DFT results

formula & space group & system & theory & remark & computed smallest direct gap [eV] & observed \\
\hline
HfSiO₄ & I-4m2, No. 119 & - & DFT (PBE) & - & 4.066 & - \\
4H-CdI₂ & - & - & HSE06@PBE & - & 3.154 & smallest direct gap 3.8 eV (at an unstated temperature, by optical reflectivity, on a single crystal) \\
LiNbS₃(11-20) surface & R-3, No. 148 & film thickness 6.1 Å & HSE06@PBE & - & 2.149 & - \\
HfSSe & P-3m1, No. 164 & two-dimensional crystal, N = 3 layers & HSE03 & - & 2.146 & - \\
orthorhombic AgInS₂ & - & - & HSE06@PBE & - & 1.587 & band gap 1.98 eV (300 K, polarized electroreflectance) \\
AlGaN₂(11-20) surface & P3m1, No. 156 & film thickness 6.3 Å & HSE06@PBE & - & 3.398 & - \\
CdZnSe2 & P3m1 & (11-20) surface, 4.1 Å film & HSE06@PBE & - & 3.301 & bulk CdZnSe2 (alloy, F-43m): band gap 2.1 eV (experimental value quoted from Adachi's 2009 compilation) \\
LaTaO₄ & C2/m, No. 12 & - & HSEsol & - & 5.667 & - \\
BiSbSeTe2 & R3m & sheet, 1 layer & HSE06 hybrid DFT & - & 1.455 & - \\
rock salt MgO(001) surface & - & film thickness 4.3 Å & HSE06 hybrid DFT & - & 4.684 & bulk MgO (Fm-3m): band gap 7.7 eV (approximate) \\
SnSb2Te4 & R-3m & sheet, 1 layer & HSE06 hybrid DFT & - & 1.012 & - \\
InAlN2 & R3m & - & DFT-LDA & - & 1.069 & Al0.5In0.5N (alloy, wurtzite, P63mc): optical gap 2.56 eV (film, sputtered on sapphire, degenerate n-type 10^20-10^21 cm-3, Burstein-Moss shifted) \\
MoSSe & P-3m1 & sheet, 1 layer & r²SCAN+rVV10 & - & 1.787 & - \\
TaWN₂(11-20) surface & P3m1, No. 156 & film thickness 6.1 Å & DFT (PBE) & doubtful: the gap is so narrow that the bands may be crossed or inverted & 0.076 & - \\
epsilon-InSe & P-6m2, No. 187 & - & HSE06@PBE & - & 0.889 & band gap 1.31 eV (4 K, near-band-edge photoluminescence peak) \\
LiCuO₂(100) surface & C2/m, No. 12 & film thickness 12.5 Å & LAK & - & 1.131 & - \\
CaCd2Sb2 & P-3m1 & (10-11) surface, 14.2 Å film & PBE+D3(BJ) & - & 0.656 & - \\
PbGeO2 & Pc & sheet, 1 layer & rev-vdW-DF2 & - & 2.746 & - \\
B1 NaF(001) surface & - & film thickness 9.4 Å & HSE06@PBE & - & 7.657 & bulk NaF (Fm-3m): band gap 11.0 eV \\
MoSTe & R3m, No. 160 & - & PBE+D3(BJ) & - & 1.270 & - \\
LiAgF₂ & I-42d, No. 122 & - & GLLB-SC & - & 3.816 & - \\
orthorhombic tridymite (SiO₂) & C222₁, No. 20 & - & HSE06@PBE & - & 7.356 & SiO2 (P42/mnm): optical gap 8.75 eV (single crystal, 290 K, optical absorption threshold) \\
YAlInN₃(11-20) surface & P3m1, No. 156 & film thickness 9.7 Å & r2SCAN meta-GGA & - & 0.831 & - \\
GeSiO₄(100) surface & Cmmm, No. 65 & film thickness 12.3 Å & DFT (PBE) & - & 2.608 & - \\
MgZrN₂ & R-3m, No. 166 & - & DFT (PBE) & - & 2.076 & - \\
Mg₂SSe & R3m, No. 160 & - & HSE06@PBE & - & 3.794 & - \\
CsCl & - & slab model of the (110) surface, ~14 Å thick & PBE0+D3(BJ)-ATM & - & 6.227 & - \\
Ga₄TeSe₂S & P2/m, No. 10 & two-dimensional crystal, N = 2 layers & HSE06@PBE & - & 2.091 & - \\
InGaS₃(11-20) surface & R3c, No. 161 & film thickness 6.4 Å & DFT (PBE) & - & 1.152 & bulk InGaS3 (P61): band gap 2.73 eV (imaging spectroscopic ellipsometry) \\
KSbS₂(001) surface & C2/c, No. 15 & film thickness 8.8 Å & LAK & - & 1.699 & bulk KSbS2 (C2/c): band gap 1.67 eV (polycrystal, 300 K, database entry flagged as not calculated) \\
Sc₂O₃(0001) surface & P-3m1, No. 164 & film thickness 11.1 Å & HSE06 hybrid DFT & - & 5.689 & bulk Sc2O3 (Ia-3): band gap 6.0 eV (approximate) \\
WMoS4 & Pmmn & sheet, 2 layers & rev-vdW-DF2 & - & 1.654 & bulk WMoS4 (alloy, P63/mmc): smallest direct gap 1.92 eV (80 K, reflectance) \\